Zn2PF (P-6m2) / DFT-PBEsol / heat of formation -0.8 eV per atom
PbSe, free-standing 2D crystal, +1% in-plane biaxial strain / DFT-PBEsol / frequency of the lowest Γ-point optical mode (negative values denote imaginary frequencies) 32.52 cm^-1
YCaAsS (P4/mmm) / SevenNet-0 (machine-learned potential) / B0 60 GPa
AlFe (Pm-3m), +1.6% equibiaxial strain in (001) / DFT-PBE / net spin moment 0.4 μB/atom
tetragonal perovskite TiPbO3 / PET-OMat-S (machine-learned potential) (remark: without LO-TO splitting) / top zone-centre optical mode 754 cm^-1 [experimental value: highest zone-centre phonon = 626.8 cm⁻¹ (tetragonal perovskite, ceramic, 300 K, unpolarised Raman)]
Bi4Sb2Te9, free-standing 2D crystal / DFT-PBE / ionization potential 4.4 eV
TaVC2 (P-6), at p = 20 GPa / DFT-PBEsol / dilatation ΔV/V -7.373 %
ordered AlSb0.5As0.5 (P-4m2) / LAK / directionally averaged hole effective mass (harmonic mean) 0.227 m_0
Si5C3Ge2 (Imm2) / PET-MAD-S 1.6 (machine-learned potential) / frequency of the lowest Γ-point optical mode (negative values denote imaginary frequencies) 115.9 cm^-1
RuFe3C4 (R3) / DFT (LDA) / heat of formation 0.4 eV per atom
NiCo2Fe (P4/mmm), +0.5% equibiaxial strain in (100) / DFT-PBEsol / DOS within ~0.2 eV of EF 0.906 states/eV per atom / mean carrier speed at the Fermi energy 3.057 10⁵ m/s / spin polarisation in the vicinity of the Fermi level -59.51 % / maximum spin magnetic moment on a single atom 2.592 Bohr magnetons / E_strained − E_unstrained 0.293 meV atom⁻¹ / ⟨σ∥⟩ (tension positive) 1.129 GPa
Co5Ni3Si2Ge2 (Pmm2) / DFT-r2SCAN (remark: doubtful) / net spin moment 0.2 μB/atom
anatase (TiO2) / GFN1-xTB (tight binding) / shear modulus (VRH average) 41.18 GPa / modulus of elasticity (Hill average) 111.4 GPa / E − E(C2/m) 76.28 meV atom⁻¹ / Poisson's ratio (Voigt–Reuss–Hill average) 0.353 / longitudinal wave speed cL in a polycrystal 6.454 km s⁻¹ [experimental value: TiO2 (phase not stated): shear modulus = 112 GPa (298 K, isotropic average from single-crystal elastic constants), Young's modulus = 285 GPa (ceramic), Poisson's ratio = 0.28 (polycrystal, 298 K); TiO2 (rutile, P42/mnm): longitudinal speed of sound = 9400 m/s, or 9.4 km/s (average value)]
Mo2SSe2Te (P3m1), at p = 4 GPa / rSCAN / theoretical band gap 0.3 eV
Ba2PTaO6 (P4/mmm) / DFT (LDA) / DOS within ~0.2 eV of EF 0.056 states/eV per atom / shear modulus (VRH average) 95.08 GPa / modulus of elasticity (Hill average) 237.2 GPa / stiffness matrix element C11 341.0 GPa / stiffness matrix element C12 107.9 GPa / stiffness matrix element C13 94.87 GPa
CoIn2Ag3O6 (C2/m) / DFT (LDA) (remark: doubtful: the gap is so narrow that the bands may be inverted) / directionally averaged hole effective mass (harmonic mean) 1.387 m_0